First-principles data

WHfO$_{5}$ in Pm
functional: AM05
direction-averaged hole mass m$_{h}$ (harmonic mean): 2.010 m₀

CaBe2As2 in P-3m1
functional: LDA
theoretical density: 4.112 g/cm³
avg. NN distance r$_{NN}$: 2.411 angstrom
lattice parameter a: 3.816 angstrom
lattice parameter c: 6.659 angstrom
mean bond length between the Ca site and its 6 nearest neighbours: 2.881 angstrom
measured: a = 3.876 Å (Guinier powder X-ray diffraction)

In$_{2}$Pt$_{3}$ in P6$_{3}$/mmc, -2.25% strain along [0001], no Poisson relaxation
functional: LAK
E$_{strain}$: 5.052 meV per atom
σ$_{uniaxial}$ (tensile > 0): -3.740 GPa

Ti$_{2}$BSn in P6$_{3}$/mmc
functional: PET-OMat-S (machine-learned potential)
frequency of the lowest Γ-point optical mode (negative values denote imaginary frequencies): 66.85 cm^-1

LaKO2 in P63/mmc, at 1.5 GPa
functional: SCAN
theoretical band gap E$_{g}$: 1.58 eV

ordered Sc$_{0.5}$Ga$_{0.5}$N in Pna2$_{1}$
functional: PBE
remark: doubtful: it includes the strain energy of another functional's geometry
relative energy E$_{rel}$ (reference: R-3m structure): -46.63 meV per atom

PbSi$_{3}$C$_{2}$Ge$_{2}$ in Pm, +2% strain along [001], no Poisson relaxation
functional: PBE
avg. NN distance r$_{NN}$: 2.144 angstrom
d$_{min}$(Si–first shell): 1.851 angstrom
distance from Si to its farthest first-shell neighbor: 3.210 angstrom

ordered W$_{0.5}$Mo$_{0.5}$Se$_{2}$, isolated sheet, under an in-plane biaxial strain of +2%
functional: MACE-MPA-0 (machine-learned potential)
frequency of the lowest Γ-point optical mode (negative values denote imaginary frequencies): 95.93 cm^-1